Simulation summary

r2SCAN run on RuB2 (space group R-3m) finished: magnetic moment per atom = 0.00 μ_B/atom
r2SCAN run on Li2Ba3 (space group R-3) finished: volumetric mass density = 2.80 g/cm^3, cohesive energy per atom = 1.82 eV atom⁻¹
r2SCAN run on Ti3Si (space group P6_3/mmc), (30-31) facet finished: work function φ = 4.05 eV
PBEsol run on Tl2HfO3 (space group Cmcm) finished: mean atomic volume = 18.2 Å^3/atom
r2SCAN run on Li6MgTe4 (space group P-4m2) finished: mean atomic volume = 24.9 Å^3/atom
r2SCAN run on K2HgSiO4 (space group I-4), (100) facet finished: ionization potential = 5.58 eV
r2SCAN+rVV10 run on NaAgNi2V2O8 (space group P-1) finished: E_form = -1.91 eV atom⁻¹
r2SCAN run on LiCu2MgAlTe4 (space group Pnma) finished: magnetic moment per atom = 0.00 μ_B/atom
r2SCAN+rVV10 run on Rb5Gd2Sc3O10 (space group Cmcm) finished: largest site-resolved magnetic moment = 6.84 μB
r2SCAN+rVV10 run on AgAlSeS (space group Pna21) finished: volumetric mass density = 4.51 g/cm^3, ΔE vs. competing phases = 3 meV per atom, cohesive energy per atom = 3.97 eV atom⁻¹
the study of doping limits (r2SCAN, against HSE06's band edges) run on Sr4ZrIr2O9 (space group P321) finished: E_pin(p-type) − E_VBM = -0.09 eV
r2SCAN run on chromium diphosphide (space group C2/m) finished: magnetic moment per atom = 0.00 μ_B/atom
derived from a search for surface states (r2SCAN) run on Ag2Al6AsP3S4 (space group Pmc2_1) finished: fraction of the bulk semilocal band gap retained at the surface = 98 %
r2SCAN run on K2Ba3Hf2O5ClF5 (space group P4/nmm) finished: calculated band gap = 4.04 eV
HSE06 run on Lu2ZnSe4 (space group Fd-3m) finished: calculated band gap = 1.11 eV
r2SCAN run on Ni12ZnSb3 (space group P4/mmm) finished: calculated band gap = 0.00 eV
r2SCAN+rVV10 run on LaAg8Te6 (space group R-3) finished: bulk modulus K = 33 GPa
r2SCAN run on LiMg2Ni (space group Fm-3m) finished: E_form = -0.07 eV atom⁻¹
a search for surface states (r2SCAN) run on LaInS2 (space group R-3m) finished: calculated energy range of the band gap covered by surface states = 0.10 eV, calculated intrusion of filled surface bands into the bulk gap = 0.00 eV, calculated intrusion of empty surface bands into the bulk gap = 0.10 eV
HSE06 run on TiS3 (space group P21/m) finished: calculated band gap = 1.08 eV; vs measured: band gap = 1.0 eV
r2SCAN run on SiC (space group Pm) finished: E_form = -0.18 eV atom⁻¹; vs measured: SiC (β, cubic, F-43m): formation enthalpy = -65.3 kJ/mol (298 K)
r2SCAN+rVV10 run on Li10ZnGeSi4Te4Se12 (space group C2) finished: volumetric mass density = 3.83 g/cm^3, ΔE vs. competing phases = 27 meV per atom, cohesive energy per atom = 3.49 eV atom⁻¹
r2SCAN run on Ti4Ag4C3 (space group R-3m), (0001) facet, slab: large finished: ΔE_F* (r2SCAN) = -0.49 eV
r2SCAN+rVV10 run on MgHgIn4Se8 (space group F-43m) finished: calculated band gap = 0.48 eV